{"compound": "NaGeSbTe3", "space_group": "P3m1", "method": "Boltzmann equation in r2SCAN+rVV10", "share of the lattice thermal conductivity that is tunnelling between modes at 300 K by the Boltzmann equation in r2SCAN [%]": 25.12, "ratio of the best direction's lattice thermal conductivity to the worst's at 300 K by the Boltzmann equation in r2SCAN": 1.90, "lattice thermal conductivity in its worst direction at 300 K by the Boltzmann equation in r2SCAN [W/(m K)]": 0.58, "mean width of the phonons, as a share of their frequency, at 300 K by the Boltzmann equation in r2SCAN [%]": 5.32, "mean lattice thermal conductivity in r2SCAN with dispersion forces at 300 K [W/(m K)]": 0.926}
{"compound": "CdBeSe2", "space_group": "I-42d", "system": "temperature: 300", "method": "r2SCAN+rVV10", "lattice thermal conductivity in its best direction at 300 K by the Boltzmann equation in r2SCAN [W/(m K)]": 7.85, "mean lattice thermal conductivity with one isotope of each element at 300 K by the Boltzmann equation in r2SCAN [W/(m K)]": 7.57, "share of the heat-carrying phonons' scattering that is by four-phonon collisions at 300 K by the Boltzmann equation in r2SCAN [%]": 11.6, "free path beyond which half of the heat is carried at 300 K by the Boltzmann equation in r2SCAN [nm]": 162.0, "lattice thermal conductivity along a at 300 K by the Boltzmann equation in r2SCAN [W/(m K)]": 7.85, "lattice thermal conductivity along b at 300 K by the Boltzmann equation in r2SCAN [W/(m K)]": 7.85}
{"compound": "Cu2ZnGeTeS3", "space_group": "P1", "system": "(010)-oriented surface", "method": "r²SCAN", "surface energy [J/m2]": 0.42}
{"compound": "Ga2SnTe", "space_group": "I-42d", "method": "HSE", "calculated band gap [eV]": 0.58}
{"compound": "LiLu2Te3", "space_group": "C2/m", "method": "r2SCAN+rVV10", "volume [Å³/atom]": 27.0}
{"compound": "Bi3AsTe6", "space_group": "R3m", "method": "r²SCAN", "volume [Å³/atom]": 34.7}
{"compound": "CePd2Ga3", "space_group": "P6/mmm", "method": "r²SCAN", "volume [Å³/atom]": 17.9, "measured": "volume = 17.88 Å³/atom (diffraction)"}
{"compound": "Li5CuAl2", "space_group": "R3m", "system": "spin-orbit: if heavy", "method": "isotropic Eliashberg theory in r2SCAN", "superconducting temperature by isotropic Eliashberg theory [K]": 1.8}
{"compound": "Lu3Sb5O12", "space_group": "I-43m", "method": "HSE", "calculated least direct gap [eV]": 4.24}
{"compound": "ScIn3S6", "space_group": "I41/amd", "method": "G₀W₀@r2SCAN (with r2SCAN's spin-orbit coupling added)", "calculated excess of the least direct gap over the band gap by G0W0 with spin-orbit coupling [eV]": 0.09}
{"compound": "Hf2Au", "space_group": "I4/mmm", "method": "Eliashberg theory (on r2SCAN's linear response, with PBEsol's spin-orbit correction)", "Sommerfeld coefficient γ in r2SCAN, with any correction for spin-orbit coupling [mJ/(mol K²)]": 2.50, "superconducting temperature by anisotropic Eliashberg theory in r2SCAN, with any correction for spin-orbit coupling [K]": 0.0, "electron-phonon coupling λ in r2SCAN, with any correction for spin-orbit coupling": 0.29, "superconducting temperature by isotropic Eliashberg theory in r2SCAN, with any correction for spin-orbit coupling [K]": 0.0, "product of λ and the phonons' mean square energy [meV²]": 24.1, "logarithmic mean energy of the phonons that couple in r2SCAN, with any correction for spin-orbit coupling [meV]": 7.0}
{"compound": "Sc4As3S", "space_group": "Pm-3m", "method": "r²SCAN", "net moment [μB/atom]": 0.00}
{"compound": "CoP2O6", "space_group": "C2/c", "method": "r²SCAN", "net moment [μB/atom]": 0.00}
{"compound": "NdZnAsO", "space_group": "P4/nmm", "method": "HSE", "remark": "4f levels left out", "calculated band gap [eV]": 1.61, "measured": "optical gap = 1.9 eV (roughly, at an unstated temperature, by optical measurement)"}
{"compound": "NdCuOTe", "space_group": "P4/nmm", "system": "temperature: 300", "method": "Boltzmann equation in the hybrid HSE06", "mean lattice thermal conductivity at 300 K by the Boltzmann equation in HSE06 [W/(m K)]": 1.77, "lattice thermal conductivity in its worst direction at 300 K by the Boltzmann equation in HSE06 [W/(m K)]": 0.75, "ratio of the best direction's lattice thermal conductivity to the worst's at 300 K by the Boltzmann equation in HSE06": 3.05, "mean width of the phonons, as a share of their frequency, at 300 K by the Boltzmann equation in HSE06 [%]": 6.37, "share of the lattice thermal conductivity that is tunnelling between modes at 300 K by the Boltzmann equation in HSE06 [%]": 7.60}
{"compound": "HoPtAs", "space_group": "P6_3/mmc", "method": "r²SCAN", "phonon-limited resistivity at 300 K along the best direction in r2SCAN [μΩ cm]": 38.78}
{"compound": "Ni5Ge", "space_group": "Cmme", "method": "G₀W₀@r2SCAN", "lifetime of electrons at 2 eV by G0W0 [fs]": 4.8, "inelastic mean free path of electrons at 2 eV by G0W0 [nm]": 3.6, "inelastic mean free path of electrons at 5 eV by G0W0 [nm]": 1.2, "lifetime of holes at 2 eV by G0W0 [fs]": 1.8, "inelastic mean free path of holes at 2 eV by G0W0 [nm]": 0.1}
{"compound": "GaAl2N3", "space_group": "Cmc21", "system": "temperature: 300", "method": "Boltzmann equation in r2SCAN", "mean lattice thermal conductivity at 300 K by the Boltzmann equation in r2SCAN [W/(m K)]": 111.29, "lattice thermal conductivity in its worst direction at 300 K by the Boltzmann equation in r2SCAN [W/(m K)]": 105.69, "ratio of the best direction's lattice thermal conductivity to the worst's at 300 K by the Boltzmann equation in r2SCAN": 1.10, "mean width of the phonons, as a share of their frequency, at 300 K by the Boltzmann equation in r2SCAN [%]": 0.28, "share of the lattice thermal conductivity that is tunnelling between modes at 300 K by the Boltzmann equation in r2SCAN [%]": 0.18}
{"compound": "CaTi(BO3)2", "space_group": "R-3", "method": "r2SCAN with independent particles and HSE06's gap", "Abbe number": 29.4, "spread of the onset of absorption between polarisations [eV]": 0.02, "electronic permittivity by independent particles": 3.58, "limiting solar efficiency of a film 500 nm thick [%]": 0.0, "absorption coefficient at 589 nm [per μm]": 0.00}
{"compound": "tetragonal zircon BiVO4", "space_group": "I4_1/amd", "system": "start: r²SCAN", "method": "G₀W₀@r2SCAN", "least direct gap by G0W0 from r2SCAN [eV]": 4.07, "excess of the least direct gap over the band gap by G0W0 from r2SCAN [eV]": 0.00}
{"compound": "Na3NdBr6", "space_group": "R-3", "method": "HSE", "remark": "4f levels left out", "calculated least direct gap [eV]": 5.60}
{"compound": "YMoO3", "space_group": "Pnma", "system": "(121)-oriented surface", "method": "r2SCAN+U", "surface energy [J/m2]": 1.59}
{"compound": "PbSc2Te4", "space_group": "Pnma", "method": "r2SCAN+rVV10, without spin-orbit coupling, over all directions", "mean electron mass [m_e]": 0.64}
{"compound": "Nb2Zn3Al", "space_group": "R-3m", "method": "r²SCAN", "density [g/cm³]": 7.57, "energy above competing phases [meV/atom]": -4, "cohesive energy [eV/atom]": 3.80, "states at Fermi level [per eV per atom]": 0.50}